* 4H-copper, neutral interstitial boron atom (Bᵢ), 36-atom supercell: LDA density of states within about 0.4 eV of the Fermi energy 0.302 states/eV per atom
* Hf₃S₈Ti [P3̄m1, no. 164], 2D sheet, thickness of 2 layers: PBE+D3(BJ) (remark: doubtful) cleaving energy 0.48 J/m^2
* InGaN2 [R-3m], (11-20) surface, 4.7 Å film: GGA-PBE vacuum work function 4.70 eV
* NaCl-type potassium hydride: PET-OMat-S (machine-learned potential) formation energy -0.22 eV/atom [lab value: formation enthalpy -14.5 kcal/mol (rock-salt, 298 K)]
* Ge5SiN8 [Pm], neutral N vacancy (site 6 of 8), 28-atom cell: LDA computed E_LUMO − E_HOMO 0.000 eV
* thorium oxide sulfide [P4/nmm, no. 129]: r²SCAN computed band gap 1.53 eV [lab value: band gap 2.22 eV (single crystal, single-crystal optical absorption)]
* HfPtSSe₃ [Pm, no. 6], 2D sheet, 1 monolayer: PBE+D3(BJ) (remark: doubtful) electron affinity (EA) 4.71 eV
* La₃Y [P6₃/mmc, no. 194]: GGA-PBEsol density of states within about 0.2 eV of the Fermi energy 1.817 states/eV per atom
* AsIn₂P [I4̄2d, no. 122], (110) facet, 8.6 Å thick layer: GGA-PBE computed band gap 0.99 eV
* α-quartz silicon(IV) oxide: MACE-MPA-0 (machine-learned potential) mean atomic volume 13.4 Å3/atom [lab value: volume 12.55 Å³/atom (diffraction)]
* wurtzite magnesium telluride, iodine atom occupying a tellurium lattice site (I_{Te}), on 1 of 18 sublattice sites: GGA-PBEsol a-axis lattice constant 4.611 Å, lattice constant c 7.326 Å, mean dopant-site bond length (CN = 4) 2.998 Å, change in average atomic volume 0.934 %
* CN₂Nb₂W [P3m1, no. 156], (112̄0) facet, 5.9 Å thick layer: r²SCAN vacuum work function 4.26 eV